Calculated properties

Task: estimate the LDA result for intermetallic Ca5Pb4Al [P4/mmm] (at 1 GPa).
Answer: cell volume per atom 26 A^3/atom

Task: estimate the HSE06 result for magnesium tin lead selenide (MgSn3PbSe5) [Cm] (+1% uniaxial strain along [001]).
Answer: cell volume per atom 27 A^3/atom

Q: What does PET-MAD-S 1.6 (machine-learned potential) give for lead tin selenide (Pb7SnSe8) [Fm-3m] (+1% biaxial strain in the (001) plane)?
A: The cell volume per atom is 30 A^3/atom.

Task: estimate the PBEsol result for VMo3 [Fm-3m] (at 7.5 GPa).
Answer: cell volume per atom 14 A^3/atom

Task: estimate the PBEsol result for Cu3AsTe4 [Pm].
Answer: cell volume per atom 26 A^3/atom

Task: estimate the MS1 result for FeAs (iron monoarsenide) [I4_1md].
Answer: cell volume per atom 14 A^3/atom
In the lab, FeAs (Pnma) shows a volume of 13.82 Å³/atom (diffraction).

Q: What does PBEsol give for Na6K3SbAs2O12 [I222]?
A: The cell volume per atom is 16 A^3/atom.

Q: What does HSE06+D3 give for H3PO4 (orthophosphoric acid) [Cm] (at 2 GPa)?
A: The cell volume per atom is 9 A^3/atom.
In experiments on H3PO4 (P212121) at ambient pressure, the volume is 8.68 Å³/atom (295 K, diffraction).

Task: estimate the r²SCAN result for intermetallic La2Zn3Ag5 [C2].
Answer: cell volume per atom 21 A^3/atom

Q: What does PET-OMat-S (machine-learned potential) give for PdAgZnCd [F-43m]?
A: The cell volume per atom is 17 A^3/atom.

Task: estimate the rVV10 result for C10H10Cl2CdN6O2 [P-1].
Answer: cell volume per atom 11 A^3/atom

Q: What does LAK give for CuAu-ordered Ga2PAs [P-4m2]?
A: The cell volume per atom is 22 A^3/atom.

Task: estimate the HSE06 result for Hg2Mg2SSe3 [R3m] (-0.75% uniaxial strain along [1-100]).
Answer: cell volume per atom 27 A^3/atom

Task: estimate the PBEsol result for K2Ti4O9 (potassium tetratitanate) [C2/m] (at 8 GPa).
Answer: cell volume per atom 12 A^3/atom

Task: estimate the r²SCAN result for PbGe3Te4 [R3m].
Answer: cell volume per atom 31 A^3/atom

Q: What does PBEsol give for intermetallic Pd2MnGa [Fm-3m] (at 5 GPa)?
A: The cell volume per atom is 14 A^3/atom.